First-principles data

Experiment gives unstrained BaTiO3 (P4mm) a smallest direct gap of 3.05 eV (298 K, optical absorption). Calculations on tetragonal BaTiO3 (P4mm) (on the lattice of PbTiO3) with GW (G₀W₀@PBE) yield a calculated lowest direct band-gap energy E_dir of 4.092 eV.

With GLLB-SC, we obtain for trigonal ZrSnS3Se (P3m1) (at a pressure of 4.5 GPa) a calculated lowest direct band-gap energy E_dir of 1.847 eV.

Calculations on monoclinic lithium silver manganese oxide LiAgMnO2 (C2/c) with PBE+U yield a max. atomic spin moment m_s of 4.460 μB.

With r²SCAN, we obtain for rhombohedral NdC3O6H3 (R3m) (remark: doubtful) a density of states within about 0.4 eV of the Fermi energy of 0.218 states/eV per atom.

Calculations on cubic NaSn3 intermetallic (Pm-3m) with LDA (remark: doubtful) yield a density of states within about 0.2 eV of the Fermi energy of 0.422 states/eV per atom and a Fermi-surface average of v_F of 7.245 10⁵ m/s.

With r2SCAN+D3(BJ), we obtain for orthorhombic GaAlB2N4 (Pmm2) an electron effective mass m* of 0.48 m0.

With PET-OMat-S+D3(BJ) (machine-learned potential), we obtain for Al4TeSe2S (P3) (+2% biaxial strain in the (0001) plane) an E(ε) − E(0) of 6.424 meV per atom and an average in-plane stress (tensile positive) of 1.980 GPa.

Calculations on tetragonal ordered InP0.5As0.5 (P-4m2) with r²SCAN yield an average volume per atom of 27.1 Å³/atom.

Calculations on hexagonal CsCrCl3 (P63/mmc) (AFM, alternating (0001) planes) with PBE yield a magnetic moment per atom of 0.00 Bohr magnetons per atom.

With LAK, we obtain for tetragonal MnFeNi6 intermetallic (P4/mmm) ((001)-plane biaxial strain: +2%) a magnetic moment per atom of 1.40 Bohr magnetons per atom.

In experiments on Al0.2Ga0.8N (alloy, P63mc), the band gap is 3.81 eV (film, photoluminescence peak). Calculations on Ga4AlN5 (I-4) with PW91 yield a calculated lowest direct band-gap energy E_dir of 2.337 eV.

With PET-OMat-S+D3(BJ) (machine-learned potential), we obtain for tetragonal Zr2GeSiO8 (I-4) (biaxially strained by +2% in the (100) plane, cell otherwise fixed) an E(ε) − E(0) of 11.80 meV per atom and an average in-plane stress (tensile positive) of 8.755 GPa.

Calculations on orthorhombic hafnium zirconium tantalum silicide HfZr2TaSi4 (Pmmm) with PBE yield a calculated band gap E_g of 0.00 eV.

Calculations on trigonal ordered Sn0.5Si0.5C (P3m1) ((0001)-plane biaxial strain: +2.4%) with RPBE yield an electron effective mass m* of 0.39 m0.

When BiI (C2/m) is measured, the band gap is 0.17 eV (roughly, a direct gap, at 80 K, by angle-resolved photoemission, on a single crystal). With LDA (VWN), we obtain for cubic bismuth iodide BiI (Fm-3m) a calculated band gap E_g of 0.00 eV.

With LDA, we obtain for monoclinic Cu2In2SSe3 (C2) an average volume per atom of 22.6 Å³/atom.